cubic HgRh$_{2}$S$_{4}$ (Fd$\bar{3}$m) by hybrid DFT (HSE06) => computed E$_{g}$ 1.69 eV
TlY2Te3 (P-3m1) by DFT (r2SCAN) => computed E$_{g}$ 0.00 eV
monoclinic Na$_{2}$MgGeS$_{4}$ (Pc), start: r²SCAN by GW (G₀W₀@r2SCAN) => computed E$_{g}$ 4.59 eV
tetragonal Cs$_{4}$TeO$_{5}$ (I4) by hybrid DFT (HSE06) => computed E$_{g}$ 3.41 eV
tetragonal HgSiSe$_{3}$ (P4$_{2}$/mnm) by G0W0 with spin-orbit coupling => computed E$_{g}$ 2.51 eV
monoclinic CdSnSiO$_{5}$ (C2/c) by hybrid DFT (HSE06) => computed E$_{g}$ 4.18 eV
C2ON2 (Cmcm) by hybrid DFT (HSE06) => computed E$_{g}$ 3.18 eV
chalcopyrite MgGeAs$_{2}$, start: r²SCAN by GW (G₀W₀@r2SCAN) => computed E$_{g}$ 1.69 eV
rhombohedral LiTh$_{3}$AsO$_{5}$ (R$\bar{3}$m) by DFT (r2SCAN) => computed E$_{g}$ 0.00 eV
orthorhombic CsSrCl$_{3}$ (Cmcm) by hybrid DFT (HSE06) => computed E$_{g}$ 6.80 eV
orthorhombic Ta$_{3}$Rh$_{3}$ZnSb$_{2}$ (Imm2) by hybrid DFT (HSE06) => computed E$_{g}$ 1.20 eV
tetragonal CsGaOBr$_{2}$ (P$\bar{4}$) by DFT (r2SCAN) => computed E$_{g}$ 4.19 eV
rhombohedral AgSbP$_{2}$Se$_{6}$ (R3) by G0W0 with spin-orbit coupling => computed E$_{g}$ 2.00 eV
tetragonal RbCo$_{2}$P$_{2}$ (I4/mmm) by r2SCAN+rVV10 => computed E$_{g}$ 0.00 eV
trigonal Tc$_{2}$RuC (P$\bar{3}$m1) by DFT (r2SCAN) => computed E$_{g}$ 0.00 eV
orthorhombic PdGeS (Pca2$_{1}$) by hybrid DFT (HSE06) => computed E$_{g}$ 0.47 eV
hexagonal CaAu$_{5}$ (P6/mmm) by DFT (PBEsol) => computed E$_{g}$ 0.00 eV; vs experiment: CaAu5 (AuBe5 type, F-43m): band gap = 0 eV (a metal, no gap)
rhombohedral SrGeF (R$\bar{3}$m) by DD-r2SCANH with spin-orbit coupling => computed E$_{g}$ 1.39 eV
tetragonal SrPt$_{3}$Sb (P4mm) by DFT (r2SCAN) => computed E$_{g}$ 0.00 eV
CsScI3 (#194) by DFT (r2SCAN) => computed E$_{g}$ 0.22 eV
triclinic (BrCl)$_{2}$(BrF$_{3}$) (P1) by hybrid DFT (HSE06) => computed E$_{g}$ 3.12 eV
orthorhombic LiGe$_{2}$N$_{3}$ (Cmc2$_{1}$) by hybrid DFT (HSE06) => computed E$_{g}$ 4.43 eV; vs experiment: band gap = 3.9 eV (powder, diffuse reflectance)
monoclinic Hg$_{2}$I$_{2}$ClF (Cm) by HSE06+D3 => computed E$_{g}$ 3.07 eV
Mg2GePBr5 (P3m1) by hybrid DFT (HSE06) => computed E$_{g}$ 2.52 eV